Simulation summary

[revPBE] tetragonal TlS (I4/mcm): mean atomic volume = 29.8 Å³ per atom; vs experiment: volume = 25.76 Å³/atom (diffraction)
[HSE06+D3] CsCl-type ScAu: E_f = -0.86 eV atom⁻¹; vs experiment: formation enthalpy = -152 kJ/mol
[vdW-DF3-opt2] cubic Yb2Ti2O7 (Fd-3m): elastic stiffness coefficient c33 = 324 GPa, elastic stiffness coefficient c44 = 92.4 GPa, elastic stiffness coefficient c66 = 92.4 GPa
[HSE06 hybrid DFT] beta-Ga2Se3 (Cc): lattice parameter along the a axis = 6.744 angstrom, cell length b = 11.893 angstrom, unit-cell parameter c = 6.698 angstrom, lattice angle β = 108.41 °; vs experiment: a = 6.661, b = 11.652, c = 6.649 Å (X-ray powder diffraction, on the paper's own axes)
[r²SCAN0] tetragonal PdSn2 (I41/acd): lattice parameter along the a axis = 6.514 angstrom, unit-cell parameter c = 24.147 angstrom; vs experiment: a = 6.492, c = 24.363 Å (tetragonal, powder XRD)
[r²SCAN+D3] monoclinic Rb3Ta2AsS11 (Cc): mean atomic volume = 25.9 Å³ per atom; vs experiment: volume = 25.67 Å³/atom (100 K, diffraction)
[OFR2] fluorite CdF2: isotropic shear modulus = 32.8 GPa, Young's modulus (isotropic average) = 89.6 GPa, isotropic transverse contraction ratio = 0.367, elastic stiffness coefficient c11 = 186 GPa, elastic stiffness coefficient c12 = 74.8 GPa, elastic stiffness coefficient c13 = 74.8 GPa; vs experiment: shear modulus = 32.62 GPa (fluorite, 295 K, Hill average of single-crystal constants, ultrasonic pulse), Poisson's ratio = 0.36 (fluorite, 295 K, Hill average of single-crystal constants, ultrasonic pulse), C11 = 184 GPa (cubic), C12 = 66.74 GPa
[HSEsol] Ni3Sn-type Mg3Cd: E_f = -0.08 eV atom⁻¹; vs experiment: formation enthalpy = -22.6 kJ/mol for Mg3Cd (DO19)
[vdW-DF2] tetragonal GdRh2Si2 (I4/mmm) (remark: in its own antiferromagnetic order): net spin moment = 0.00 μB per atom
[SCAN] orthorhombic YF3 (Pnma): lattice parameter along the a axis = 6.370 angstrom, cell length b = 6.853 angstrom, unit-cell parameter c = 4.362 angstrom; vs experiment: a = 6.353, b = 6.85, c = 4.393 Å (diffraction, on the paper's own axes)
[BLYP] orthorhombic Cs2Cd3Te4 (Ibam): E_f = -0.80 eV atom⁻¹
[PBE+D3] hexagonal close-packed Tb: isotropic shear modulus = 24.8 GPa, Young's modulus (isotropic average) = 61.9 GPa, isotropic transverse contraction ratio = 0.248, elastic stiffness coefficient c11 = 72.9 GPa, elastic stiffness coefficient c12 = 21.7 GPa, elastic stiffness coefficient c13 = 23.5 GPa; vs experiment: shear modulus = 22.8 GPa (low reliability), Young's modulus = 57.5 GPa (293 K), Poisson's ratio = 0.261 (polycrystal, 295 K), C11 = 68.55 GPa (295 K, measured values compiled by Hearmon), C12 = 25 GPa (single crystal), C13 = 21.8 GPa (single crystal)
[BLYP] bunsenite (NiO): lattice parameter along the a axis = 4.252 angstrom; vs experiment: a = 4.177 Å (fcc)
[r²SCANh] orthorhombic CsSc(SeO3)2 (Pnma): mean atomic volume = 17.3 Å³ per atom; vs experiment: volume = 17.12 Å³/atom (298 K, diffraction)
[vdW-DF-cx] CaO: lattice parameter along the a axis = 4.774 angstrom; vs experiment: a = 4.8 Å (sodium chloride structure, 298 K)
[HSEsol] Ca4GdO(BO3)3 (Cm): calculated Eg (direct) = 6.12 eV